Computed values

With r2SCAN, we obtain for a (110)-oriented surface of cubic intermetallic Mg$_{2}$ScPd in F$\bar{4}$3m (4.7 Å slab) a D(E) averaged from about 0.2 eV below to about 0.2 eV above E$_{F}$ of 1.046 states/eV per atom.

With PET-MAD-S 1.6 (machine-learned potential), we obtain for monoclinic Al$_{6}$AsSb$_{5}$ in C2 a lowest zone-center optical phonon frequency (negative if imaginary) of 64.94 cm-1.

Calculations on ZnAs2 in P21/c with WC yield a calculated largest spacing between adjacent energy levels near the Fermi level of 0.202 eV and a calculated energy gap between occupied and unoccupied states of 0.202 eV. When ZnAs2 (P21/c) is measured, the band gap is 1.05 eV (monoclinic, exciton optical spectroscopy).

With PBEsol, we obtain for a neutral Mg-on-Cu antisite in Mg7CuO8 in P4/mmm (64-atom cell, from the pure elements) a formation enthalpy of -4.23 eV.